At the r2SCAN level, Sc$_{4}$Pd$_{3}$ [R$\bar{3}$m] shows a volume of 19.7 Å³ per atom.
According to r2SCAN+rVV10, HgIBr$_{3}$ [C2/m] has a volume of 38.0 Å³ per atom.
At the r2SCAN+rVV10 level, RhBi4 [P4/nbm] shows a volume of 26.9 Å³ per atom.
At the r2SCAN level, TlH$_{3}$F$_{4}$ [R$\bar{3}$c] shows a volume of 13.0 Å³ per atom.
According to r2SCAN, KRhPbH$_{6}$ [F$\bar{4}$3m] has a volume of 12.6 Å³ per atom.
According to r2SCAN+rVV10, CsHgRuCl$_{6}$ [P312] has a volume of 31.9 Å³ per atom.
At the r2SCAN+rVV10 level, Tl2AsF5 [Cmcm] shows a volume of 17.0 Å³ per atom.
According to r2SCAN, PdClF$_{2}$ [P1] has a volume of 15.6 Å³ per atom.
At the r2SCAN level, Ba2AuGa5 [Cmcm] shows a volume of 25.4 Å³ per atom.
At the r2SCAN+rVV10 level, Tl$_{2}$PbI$_{4}$ [C2/m] shows a volume of 40.9 Å³ per atom.
According to r2SCAN, LaCuGa [P$\bar{6}$m2] has a volume of 22.1 Å³ per atom.
At the r2SCAN level, BaSnRuO$_{6}$ [P$\bar{3}$1c] shows a volume of 15.6 Å³ per atom.
According to r2SCAN, Mg$_{2}$NiRuAs$_{2}$ [Ibam] has a volume of 16.2 Å³ per atom.
According to r2SCAN+rVV10, C$_{4}$H$_{6}$N$_{4}$O$_{8}$ [P$\bar{1}$] has a volume of 9.7 Å³ per atom. As measured, it has a volume of 10.52 Å³/atom (297 K, diffraction).
At the r2SCAN+U level, BrCeI2 [P21/m] shows a volume of 37.1 Å³ per atom.
At the r2SCAN level, IrCu3Zn [P21/m] shows a volume of 12.5 Å³ per atom.